Calculated properties

With r2SCAN, we obtain for 413 MAX phase AlTi<sub>4</sub>N<sub>3</sub> an electrical resistivity at 300 K of 45.0 micro-ohm cm. Experimentally, it has a resistivity of 261 μΩ cm (295 K, research group's compilation).
With r2SCAN, we obtain for TiNiIr in P63/mmc an electrical resistivity at 300 K of 25.0 micro-ohm cm.
With PBEsol + spin-orbit coupling, we obtain for hexagonal ThRhSn intermetallic in P-62m, No. 189 an electrical resistivity at 300 K of 46.0 micro-ohm cm.
Calculations on hexagonal hafnium nitride (Hf<sub>3</sub>N) in P6<sub>3</sub>22, No. 182 with PBEsol + spin-orbit coupling yield an electrical resistivity at 300 K of 59.0 micro-ohm cm.
Calculations on NiAs-type PtSn in P63/mmc with r2SCAN yield an electrical resistivity at 300 K of 7.6 micro-ohm cm.
Calculations on tetragonal ordered W<sub>0.75</sub>Mo<sub>0.25</sub> in I4/mmm, No. 139 with PBEsol + spin-orbit coupling yield an electrical resistivity at 300 K of 6.1 micro-ohm cm.
With PBEsol, we obtain for orthorhombic VAu<sub>2</sub> intermetallic in Immm, No. 71 an electrical resistivity at 300 K of 40.0 micro-ohm cm.
Calculations on hexagonal GdNiAl intermetallic in P-62m, No. 189 with PBEsol yield an electrical resistivity at 300 K of 49.0 micro-ohm cm.
With r2SCAN, we obtain for orthorhombic calcium rhodium boride (Ca<sub>3</sub>Rh<sub>8</sub>B<sub>6</sub>) in Fmmm, No. 69 an electrical resistivity at 300 K of 26.0 micro-ohm cm.
With r2SCAN, we obtain for cubic titanium tantalum carbide (TiTa<sub>3</sub>C<sub>4</sub>) in Pm-3m, No. 221 an electrical resistivity at 300 K of 16.0 micro-ohm cm.
Calculations on monoclinic zirconium molybdenum carbide (Zr<sub>2</sub>Mo<sub>2</sub>C<sub>3</sub>) in C2/m, No. 12 with r2SCAN yield an electrical resistivity at 300 K of 32.0 micro-ohm cm.
Calculations on orthorhombic Ni<sub>8</sub>Ge<sub>2</sub>B<sub>3</sub> in Pmmn, No. 59 with PBEsol yield an electrical resistivity at 300 K of 22.0 micro-ohm cm.
With PBEsol + spin-orbit coupling, we obtain for tetragonal lanthanum nickel antimonide (La<sub>2</sub>NiSb<sub>4</sub>) in P-4m2, No. 115 an electrical resistivity at 300 K of 42.0 micro-ohm cm.
With PBEsol + spin-orbit coupling, we obtain for In2BiTe in R-3m an electrical resistivity at 300 K of 30.0 micro-ohm cm.
Calculations on monoclinic Y<sub>4</sub>SiSe<sub>2</sub>S in P2/m, No. 10 with r2SCAN yield an electrical resistivity at 300 K of 24.0 micro-ohm cm.
With PBEsol, we obtain for rhombohedral NiPt intermetallic in R-3m, No. 166 an electrical resistivity at 300 K of 4.4 micro-ohm cm.
With r2SCAN, we obtain for orthorhombic titanium gallium nitride (Ti<sub>4</sub>GaN<sub>2</sub>) in Cmcm, No. 63 an electrical resistivity at 300 K of 36.0 micro-ohm cm.
Calculations on trigonal MnRh<sub>3</sub>Ga<sub>2</sub> intermetallic in P-3m1, No. 164 with PBEsol yield an electrical resistivity at 300 K of 9.9 micro-ohm cm.
With r2SCAN, we obtain for hexagonal magnesium rhodium phosphide (MgRh<sub>6</sub>P<sub>4</sub>) in P-6m2, No. 187 an electrical resistivity at 300 K of 100.0 micro-ohm cm.
Calculations on orthorhombic PdPtAuIn intermetallic in Pmmm, No. 47 with r2SCAN yield an electrical resistivity at 300 K of 11.0 micro-ohm cm.
Calculations on Ta2N in P-31m with r2SCAN yield an electrical resistivity at 300 K of 30.0 micro-ohm cm. Experimentally, Ta2N (phase not stated) has a resistivity of 263 μΩ cm (293 K).
With r2SCAN, we obtain for hexagonal gallium zirconium nitride (GaZr<sub>3</sub>N<sub>2</sub>) in P6<sub>3</sub>/mmc, No. 194 an electrical resistivity at 300 K of 68.0 micro-ohm cm.
With PBEsol + spin-orbit coupling, we obtain for tetragonal In<sub>5</sub>Bi<sub>3</sub> intermetallic in I4/mcm, No. 140 an electrical resistivity at 300 K of 160.0 micro-ohm cm.
Calculations on hexagonal BaPt<sub>3</sub>Cu<sub>2</sub> intermetallic in P6/mmm, No. 191 with r2SCAN yield an electrical resistivity at 300 K of 19.0 micro-ohm cm.